Computed values

Task: estimate the LDA (VWN) result for In3PdNi2 (Cmmm, No. 65) (biaxially strained by +3% in the (001) plane).
Answer: density of states within about 0.2 eV of the Fermi level 0.553 states/eV per atom

Task: estimate the GGA-PBE result for TaTiSi4 (Amm2, No. 38).
Answer: density of states within about 0.2 eV of the Fermi level 0.436 states/eV per atom

Task: estimate the PBE+D4 result for ordered In0.125Ga0.5Al0.375Sb (R3m, No. 160) (4 GPa) (remark: doubtful: the cell may not be fully relaxed).
Answer: calculated smallest direct gap 0.237 eV

Task: estimate the MS2 result for B2 ScMg (Pm-3m, No. 221) (-0.8% uniaxial deformation along [110]).
Answer: density of states within about 0.2 eV of the Fermi level 1.049 states/eV per atom and mean Fermi velocity 3.662 10⁵ m/s

Q: What does GGA-PBE give for L10 iron palladium?
A: The density of states within about 0.2 eV of the Fermi level is 0.622 states/eV per atom, the mean Fermi velocity is 4.923 10⁵ m/s, the spin polarisation near the Fermi level is -56.50 % and the largest spin moment on one atom is 2.917 μB.
In the lab, it shows an ordered moment of 3.01 μB (for Fe, extrapolated from room temperature to 0 K, by neutron diffraction).

Q: What does PBE+D3(BJ) give for diphosphorus trisulfide (P2S3) (C2/m, No. 12)?
A: The bulk modulus is 28 GPa.

Task: estimate the GGA-PBE result for Nb2Ti5N7 (C2/m, No. 12) (biaxially strained by +0.75% in the (010) plane).
Answer: longest distance from N to its first shell of neighbours 2.206 Å and strain normal to the (010) plane -0.507 %

Q: What does DFT-LDA give for aluminum phosphate (AlPO4) (P21, No. 4) ((010) biaxial strain, ε∥ = +3%, ε⊥ = 0)?
A: The calculated smallest direct gap is 5.916 eV.

Task: estimate the GGA-PBEsol result for PdCo (P4/mmm, No. 123) (spin-paired calculation) (remark: doubtful: it includes the strain energy of another functional's geometry).
Answer: energy relative to the ferromagnetic start 364.7 meV per Co atom

Q: What does DFT-LDA give for PdPtCo2 (Cmmm, No. 65)?
A: The net magnetic moment is 1.09 μB per atom.

Q: What does GFN1-xTB (tight binding) give for Ge3C (R3m, No. 160)?
A: The bulk modulus is 93 GPa.

Q: What does rigid-ion Morse (force field) give for ordered Ba0.8Ca0.2O (I4/mmm, No. 139) (biaxially strained by -1.6% in the (100) plane)?
A: The volume is 19.1 Å³ per atom.

Task: estimate the GGA-PBEsol result for K6Si2O7 (P21/c, No. 14) (16 GPa).
Answer: calculated smallest direct gap 4.796 eV

Task: estimate the r²SCAN result for VHf2 (P-3m1, No. 164).
Answer: calculated band gap 0.00 eV

Task: estimate the GW (G0W0 from PBE) result for SnRbBr2I (P4/mmm, No. 123).
Answer: calculated band gap 0.88 eV

Q: What does GGA-PBEsol give for Zn2Cd5SSe6 (R3m, No. 160) ((10-10) biaxial strain, ε∥ = +4.5%, ε⊥ = 0)?
A: The mean in-plane stress, positive in tension is 4.720 GPa.

Q: What does GGA-PBEsol give for ordered Si0.5Ge0.25Sn0.25 (P3m1, No. 156) (ε = +1.6% along [11-20], all other strain components zero)?
A: The mean distance to the nearest neighbour is 2.437 Å, the shortest distance from Ge to its first shell of neighbours is 2.470 Å and the longest distance from Ge to its first shell of neighbours is 2.654 Å.

Task: estimate the PET-OMAD-S (machine-learned potential) result for GaScAlN3 (I4mm, No. 107).
Answer: formation energy -1.14 eV per atom

Q: What does rev-vdW-DF2 give for SiGe (P3m1)?
A: The lowest optical phonon at the zone centre (negative if imaginary) is 54.90 cm⁻¹.

Task: estimate the GGA-PBE result for IrLaSi3 (I4mm, No. 107).
Answer: density of states within about 0.2 eV of the Fermi level 0.332 states/eV per atom

Q: What does revTPSS give for ScYB2S6 (R-3, No. 148)?
A: The mean electron effective mass is 0.94 electron masses.

Task: estimate the GGA-PBE result for elpasolite-type InAgCs2F6.
Answer: calculated band gap 2.17 eV

Q: What does r²SCAN give for Hf2SnO6 (Immm)?
A: The volume is 10.7 Å³ per atom.

Q: What does MACE-MPA-0 (machine-learned potential) give for ordered MnZn0.5Hg0.5Sb2 (P-3m1, No. 164) (remark: not the ground state)?
A: The shear modulus (Hill average) is 10.80 GPa, the Young's modulus (Hill average) is 29.81 GPa, the elastic constant C11 is 53.26 GPa, the elastic constant C12 is 40.40 GPa, the elastic constant C13 is 28.48 GPa and the elastic constant C33 is 70.76 GPa.

Q: What does r²SCAN give for ordered In0.4Ga0.4Al0.2Sb (C2, No. 5)?
A: The volume is 31.5 Å³ per atom.

Task: estimate the r2SCAN+D3(BJ) result for Y2Bi2Se3Te3 (Cm) (-3% biaxial strain in the (100) plane).
Answer: volume 30.2 Å³ per atom

Task: estimate the GGA-PBE result for PbK4CTe (R3m, No. 160).
Answer: formation energy 0.04 eV per atom

Q: What does MACE-MPA-0+D3(BJ) (machine-learned potential) give for ordered In0.5Ga0.5Se (P-6m2, No. 187)?
A: The volume is 27.0 Å³ per atom.

Q: What does GGA-PBEsol give for CoMnLa (Imma, No. 74) (remark: doubtful: it includes the strain energy of another functional's geometry)?
A: The formation energy is 0.08 eV per atom.

Q: What does GGA-PBE give for hexagonal-diamond Ge (P63/mmc)?
A: The density is 5.033 g/cm³, the mean distance to the nearest neighbour is 2.493 Å, the lattice constant a is 4.065 Å, the lattice constant c is 6.696 Å and the shortest distance from Ge to another atom is 2.493 Å.
Measurements on Ge (P63/mmc) find a = 3.986, c = 6.577 Å (nanostructure, synchrotron X-ray diffraction). Measurements on Ge (diamond cubic, Fd-3m) find a density of 5.35 g/cm³ (given as specific gravity).

Q: What does r²SCAN give for B5Sb3As2 (Imm2, No. 44)?
A: The formation energy is 0.20 eV per atom.

Q: What does GGA-PBEsol give for PtRbCsCl6 (F-43m, No. 216)?
A: The lowest optical phonon at the zone centre (negative if imaginary) is 49.51 cm⁻¹.